DFT results

When Sc6Al2PO11 in P1, triclinic (close pair) is calculated with HSEsol, the calculated widest DOS gap near the Fermi level EF is 3.008 eV and the calculated gap between the highest occupied and lowest unoccupied levels is 3.008 eV.
We ran LDA on Ti3NSe in Cmcm (remark: doubtful: it includes the strain energy of another functional's geometry) and found that its formation energy is -1.51 eV/atom.
When the neutral point defect Pt_Cr in CrPt3 in I4/mmm, tetragonal (32-atom cell, Cr-rich) is calculated with r²SCAN (remark: doubtful: it includes the strain energy of another functional's geometry), the E_f is 1.67 eV.
When the CdHgOSe(100) surface in Pca21, orthorhombic (16.7 Å film) is calculated with r2SCAN+rVV10 (remark: doubtful: it includes the strain energy of another functional's geometry), the surface energy γ is 0.54 J m-2.
We ran TM on the point defect Os_Fe (site 1 of 3) in Fe4OF7 in Imm2, orthorhombic (1 in 12) (remark: doubtful: the moment doesn't fit the electron count, so bands are partly filled on this k-mesh) and found that its net magnetic moment of the simulation cell (spin only) is 3.412 Bohr magnetons and its largest local magnetic moment (spin contribution) is 3.735 Bohr magnetons.
We ran PBEsol+SOC on the Cs2MnCl6(110) surface in Fm-3m, cubic (3.6 Å film) and found that its net magnetic moment μ is 0.33 μB per atom.
We ran r²SCAN on the Y2TeSe(110) surface in P4mm, tetragonal (5.8 Å film) and found that its surface energy γ is 0.38 J m-2.
We ran GGA-PBEsol on the point defect Li_Pb in PbCdZn2Se4 in I-4, tetragonal (1 in 4) (remark: doubtful) and found that its net magnetic moment of the simulation cell (spin only) is 0.109 Bohr magnetons and its largest local magnetic moment (spin contribution) is 0.038 Bohr magnetons.
When the AgGeSiP3(010) surface in Cm, monoclinic (3.8 Å film) is calculated with HSE06, the calculated direct band gap is 1.634 eV.
When the point defect Pd_In in 2H-indium(III) arsenide (5.56% Pd) is calculated with GGA-PBEsol, the calculated gap between the highest occupied and lowest unoccupied levels is 0.000 eV.
We ran r²SCAN on the Hf2Nb3TiC6(100) surface in C2/m, monoclinic (4.8 Å film) and found that its surface energy γ is 3.70 J m-2.
We ran LDA on O substituting for N in ScZrN in P3m1 (1 in 9) (remark: doubtful: it includes the strain energy of another functional's geometry) and found that its ΔE_sub is -1.69 eV.
We ran HSE06 on Na2Li2CaBi2 in R-3m, rhombohedral and found that its formation energy is -0.68 eV/atom.
We ran SevenNet-0 (machine-learned potential) on Ga3PAsSb in Cmc21, orthorhombic and found that its Debye temperature ΘD from the average sound velocity is 243.7 K.
We ran r2SCAN+D3(BJ) on ZrIr3B4 in P63/m, hexagonal and found that its density of states N(E) averaged over approximately EF ± 0.4 eV is 0.260 states/eV per atom.
We ran HSE06 on wolframite-type nickel(II) molybdate (remark: not the ground state) and found that its calculated widest DOS gap near the Fermi level EF is 2.840 eV, its calculated gap between the highest occupied and lowest unoccupied levels is 2.840 eV and its largest local magnetic moment (spin contribution) is 1.715 Bohr magnetons. Experimentally, it has a band gap of 1.7 eV (polycrystal, 295 K, optical reflectance edge). Experimentally, NiMoO4 (C2/m) has an ordered moment of 1.62 μB (for Ni, 1.5 K, neutron powder diffraction).
When Zn substituting for Be (11-fold site) in Be4B in P4/nmm (12.5% Zn) is calculated with HSEsol, the density of states N(E) averaged over approximately EF ± 0.4 eV is 0.083 states/eV per atom.
When the neutral point defect Br_Cl in Li2ClBr in P-4m2, tetragonal (32-atom cell, from the pure elements) is calculated with MACE-MPA-0 (machine-learned potential), the E_f is 0.47 eV.
When the In3Al2P5(010) surface in Cm, monoclinic (4.0 Å film) is calculated with HSEsol, the calculated direct band gap is 2.802 eV. In experiments on In3Al2P5 (alloy, P63mc), the band gap is 2.23 eV (nanostructure, 300 K, photoluminescence).
When the (11-20) surface of MgScCu2Ga2 in P-3m1 (10.6 Å film) is calculated with r²SCAN, the electron work function is 4.21 eV.
We ran rev-vdW-DF2 on the neutral point defect Va_Y (site 1 of 2) in YHBrI in P-6m2, hexagonal (32-atom cell) (remark: doubtful: the moment doesn't fit the electron count, so bands are partly filled on this k-mesh) and found that its net magnetic moment of the simulation cell (spin only) is 0.849 Bohr magnetons and its largest local magnetic moment (spin contribution) is 0.084 Bohr magnetons.
When the BaPd8P2(001) surface in C2/m, monoclinic (22.5 Å film) is calculated with GGA-PBEsol, the surface energy γ is 1.38 J m-2.
When vanadium at the Co position in L12 CoPt3 (1 in 8) is calculated with GGA-PBEsol (remark: doubtful), the unit-cell edge length a is 3.834 Å, the average bond length at the dopant site (12 nearest neighbors) is 2.706 Å and the change in average atomic volume is 0.320 %.
When a thin (110)-oriented layer of Pd2InAl (about 9 Å thick, with Hf for the outermost Al) is calculated with GGA-PBEsol, the electron work function is 4.19 eV.